Simulation summary

Compound & Symmetry & Case & experiment & Method & Remark & Result \\
\hline
SbSO & I4/mmm & uniaxially strained by +2% along [110], zero transverse strain & - & r2SCAN-L & - & density of states within about 0.2 eV of the Fermi energy 0.097 states/eV per atom \\
BeZn4S5 & I-4m2 & - & - & SOGGA & - & cell volume per atom 18.0 Å^3/atom \\
Hf2Sn3S4Se6 & P3m1 & - & - & PBEsol0 & - & theoretical band-gap energy 1.71 eV \\
AuAg2 & C2/m & -2.25% biaxial strain in the (001) plane & - & HSE06 & - & density of states within about 0.2 eV of the Fermi energy 0.220 states/eV per atom; energy relative to the unstrained structure 9.495 meV per atom; avg. in-plane stress (+ = tension) -3.875 GPa \\
ScInAlN3 & P3m1 & (0001) biaxial strain, ε = +2% & - & PBEsol & - & energy relative to the unstrained structure 12.47 meV per atom; avg. in-plane stress (+ = tension) 9.124 GPa \\
NaGaS2 & I-42d & - & - & HSE06 & - & theoretical direct band gap 3.829 eV \\
CoPdSi & F-43m & - & - & r2SCAN+rVV10 & - & cell volume per atom 13.4 Å^3/atom \\
NbMn & Pm-3m & - & - & PBEsol & - & E_f -0.15 eV/atom \\
CdN6 & C2 & uniaxial [100] strain of -2.4% & - & PBEsol & - & static ε_r 8.4 \\
Ag2HgSnS4 & I-42m & - & Ag2HgSnS4 (orthorhombic): band gap 1.38 eV (298 K) & PBE0-1/3 & - & theoretical band-gap energy 2.31 eV \\
GdCuMnGe2 & I-4m2 & - & - & HSE06 & - & magnetic moment per atom 2.23 μB per atom \\
MgAg5 & F-43m & - & - & PBEsol & - & cell volume per atom 18.3 Å^3/atom \\
Ti2ZnPb & P4/mmm & - & - & HSEsol & - & density of states within about 0.2 eV of the Fermi energy 0.462 states/eV per atom; mean Fermi velocity ⟨v_F⟩ 5.578 10⁵ m/s; Hill-averaged shear modulus G_H 72.63 GPa; modulus of elasticity (Hill average) 181.0 GPa; second-order elastic constant C11 184.1 GPa; second-order elastic constant C12 88.07 GPa \\
YPb2 & Cmcm & (100) biaxial strain, ε = +1.5% & - & r2SCAN & - & largest Y–ligand distance in the first coordination shell 4.038 Å \\
Sc3GaAlN5 & R3m & - & - & r2SCAN & - & lowest optical phonon frequency at Γ (imaginary shown as negative) 63.55 cm^-1; average high-frequency dielectric constant 5.834; long-wavelength refractive index n_∞ averaged over polarisation directions 2.415; birefringence (n_e − n_o) -0.059 \\
La2PtAu & R3m & - & - & r2SCAN & - & theoretical band-gap energy 0.00 eV \\
WPt & Pmma & - & - & PBEsol & - & cell volume per atom 15.1 Å^3/atom \\
SrCdNBr & R-3m & - & - & r2SCAN & - & electron effective mass m* 0.22 m0 \\
HfRhNiCu & Pmmm & - & - & WC & - & density of states within about 0.2 eV of the Fermi energy 0.296 states/eV per atom; mean Fermi velocity ⟨v_F⟩ 2.879 10⁵ m/s \\
SrZnSi & P6_3/mmc & - & - & HISS & without LO-TO splitting & ω_max(Γ) 302 cm^-1 \\
HfS3 & P21/m & - & HfS3 (monoclinic ZrSe3-type, P21/m): smallest direct gap 2.3 eV (nanostructure, UV-vis-NIR absorption) & SOGGA11-X & - & theoretical direct band gap 3.733 eV \\
BaCa2S3 & Immm & - & - & HSE06 & - & crystallographic density D_x 3.147 g/cm^3; average nearest-neighbor distance 2.831 Å; a-axis lattice constant 4.189 Å; lattice parameter b 5.533 Å; c 14.28 Å; mean distance d_avg of the 5 nearest atoms from the Ca site 2.757 Å \\
CaYB2O6 & R-3 & - & - & r2SCAN & - & cell volume per atom 12.3 Å^3/atom \\
AlHf4N4 & I4/m & at 4 GPa & - & HSE06 & - & cell volume per atom 12.0 Å^3/atom \\